Simulation summary

Formula, Symmetry, System, experimental value, Functional, Remark, Result
CdCsCuSe2, "Cmme, No. 67", lattice parameters set to CsMgCuSe2 values, -, HSE06, -, calculated minimum vertical band gap 3.066 eV
ZrSHCl, R3m, -, -, PET-OMat-S+D3(BJ) (machine-learned potential), -, enthalpy of formation -1.52 eV per atom
As2Ga2In3P3, "Imm2, No. 44", (001) plane strained biaxially by +1%, -, HSE06, -, calculated VBM–CBM gap 1.10 eV
Ag2LiSb, "P6_3/mmc, No. 194", -, -, PBEsol, -, calculated VBM–CBM gap 0.00 eV
HfIr6Sc4Ti, "C2/m, No. 12", (100) plane strained biaxially by -0.5%, -, PET-OMat-S (machine-learned potential), -, lowest zone-center optical phonon frequency (negative if imaginary) 64.77 cm-1
Mo2Ti, "Fmmm, No. 69", -, -, PBEsol, -, bulk modulus B0 213 GPa
Ba2Sr2InGa3Al4, I4mm, +4.5% shear strain between [110] and [001], -, r2SCAN+D4, -, density of electronic states g(E) within roughly 0.4 eV on either side of the Fermi level 0.288 states/eV per atom; elastic strain energy 4.473 meV per atom; shear stress τ 1.167 GPa
ClNaO2, "C2/c, No. 15", under uniaxial strain of +1% in the [001] direction, -, r2SCAN, -, longest Na bond length in the first coordination shell 2.497 Å; mean lateral strain ε_lat -0.267 %
Cu3Ga3S3Te2Se, P31m, -, -, rVV10, without LO-TO splitting, highest optical phonon frequency at Γ 310 cm-1
Si, "Ia-3, No. 206", (111) plane strained biaxially by -1%, unstrained Si (Ia-3): volume 18.26 Å³/atom (diffraction), GFN1-xTB (tight binding), -, average volume per atom 19.9 Å³ per atom
Cd3S2Se, "Cmc2_1, No. 36", -, -, PBEsol, -, average volume per atom 25.8 Å³ per atom
In3PSe3TeZn, "P1, No. 1", -, -, BEEF-vdW, -, enthalpy of formation -0.47 eV per atom
BaIn3Zn, "I-4m2, No. 119", -, -, HISS, -, lowest zone-center optical phonon frequency (negative if imaginary) 35.87 cm-1
Mo3S3Se2Te, "P3m1, No. 156", under uniaxial strain of +1.6% in the [1-100] direction, -, rVV10, -, lowest zone-center optical phonon frequency (negative if imaginary) 19.73 cm-1
As2Mg2Zn, "P3m1, No. 156", (0001) plane strained biaxially by -0.75%, -, LDA, -, average volume per atom 19.2 Å³ per atom
Ca2SeH2, I4/mmm, -, -, BEEF-vdW, -, lowest zone-center optical phonon frequency (negative if imaginary) 99.64 cm-1
Na2V2Br5Cl, Amm2, -, -, PBEsol, not the ground state; doubtful: two programs disagree under PBEsol, maximum site-projected spin moment 2.502 Bohr magnetons
AuCoSn4, "P4/mmm, No. 123", -, -, MACE-MPA-0 (machine-learned potential), -, lowest zone-center optical phonon frequency (negative if imaginary) 51.14 cm-1
AsCoV, "P4/nmm, No. 129", -, -, PBEsol+SOC, -, density of electronic states g(E) within roughly 0.4 eV on either side of the Fermi level 1.087 states/eV per atom
Ag3Ga, "Pm-3m, No. 221", -, -, PBEsol, -, electron-phonon coupling parameter 0.461; 300 K electron mean free path 10.88 nm
Pb3Se3SnTe, "R3m, No. 160", -, -, mBEEF, -, electron effective mass 0.39 m₀
BaCu3Rh2, "P6/mmm, No. 191", -, -, r2SCAN, doubtful, density of electronic states g(E) within roughly 0.2 eV on either side of the Fermi level 0.752 states/eV per atom
delafossite AlCuO2, "R-3m, No. 166", -, -, PBEsol+DMFT, -, largest local d moment surviving at long times in the paramagnet 0.008 Bohr magnetons; max. instantaneous d moment 0.364 Bohr magnetons
cubic double perovskite AlNbO6Sr2, -, under uniaxial strain of +0.8% in the [110] direction, -, PET-OMat-S (machine-learned potential), -, elastic strain energy 0.626 meV per atom; uniaxial stress (tension positive) 2.026 GPa
cubic Laves phase Cr2Nb, -, "+1.5% biaxial strain parallel to (001), zero out-of-plane strain", -, LDA, -, density of electronic states g(E) within roughly 0.2 eV on either side of the Fermi level 1.225 states/eV per atom
AsMg2Na2Sb, "P4mm, No. 99", -, -, PBEsol, -, bulk modulus B0 32 GPa
AsNNb3, "Pm-3m, No. 221", -, -, r2SCAN, -, average volume per atom 14.9 Å³ per atom
AsClSr2, "R-3m, No. 166", -, -, PBEsol, -, elastic stiffness coefficient c13 19.26 GPa; elastic stiffness coefficient c33 39.21 GPa; elastic stiffness coefficient c44 18.88 GPa; νH 0.247; isotropic aggregate VP 3.776 km/s; aggregate shear-wave velocity VS 2.189 km/s
CsInTe2, C2, -, -, PBEsol, -, bulk modulus B0 10 GPa
Hg4SSeTe2, "Amm2, No. 38", -, -, PET-OMAD-S (machine-learned potential), -, enthalpy of formation -0.15 eV per atom
C, Fd-3m, -2.4% uniaxial strain along [111], "unstrained C (diamond, Fd-3m): smallest direct gap 7.3 eV (298 K)", HSE12s, -, calculated minimum vertical band gap 7.004 eV
MoTe4V, "P-6m2, No. 187", -, -, SCAN, -, maximum site-projected spin moment 1.311 Bohr magnetons